Calculated properties

[r²SCAN] MnRb2S2 in Ibam: calculated widest gap near the Fermi level = 2.019 eV, calculated gap between filled and empty levels = 2.019 eV
[PBE] In2GaAlO6 in R3, neutral Li interstitial, 40-atom cell: calculated widest gap near the Fermi level = 1.929 eV, calculated gap between filled and empty levels = 0.000 eV
[PBE+D3] rock-salt MgS in Fm-3m, Se substituting for S, 1 in 27: calculated widest gap near the Fermi level = 2.635 eV, calculated gap between filled and empty levels = 2.635 eV
[HSE06@PBE] diamond cubic silicon in Fd-3m, point defect O_i (q = 0), simulation box of 32 atoms: calculated widest gap near the Fermi level = 1.095 eV, calculated gap between filled and empty levels = 1.095 eV [experiment: undoped Si (diamond cubic, Fd-3m): band gap 1.1 eV]
[HSE03] AlY2N3 in R3, point defect V_N (q = 0) (next to 1 Al and 3 Y), simulation box of 24 atoms: calculated widest gap near the Fermi level = 0.961 eV, calculated gap between filled and empty levels = 0.317 eV, net spin moment of the cell = 1 μB, largest spin moment on one atom = 0.180 μB
[HSE06@PBE] zinc-blende magnesium selenide in F-43m, point defect Se_i (q = 0), simulation box of 32 atoms: calculated widest gap near the Fermi level = 2.945 eV, calculated gap between filled and empty levels = 2.945 eV [experiment: undoped MgSe (zinc blende, F-43m): band gap 4.05 eV (300 K)]
[PBEsol] Cd3SSe2 in Cm, point defect As_S (site 1 of 2), 1/6 substitution: calculated widest gap near the Fermi level = 0.413 eV, calculated gap between filled and empty levels = 0.000 eV
[HSEsol] Zn3MgO4 in P3m1: calculated widest gap near the Fermi level = 2.669 eV, calculated gap between filled and empty levels = 2.669 eV [experiment: Mg0.25Zn0.75O (alloy, wurtzite, P63mc): band gap 3.8 eV (film, 300 K, optical absorption)]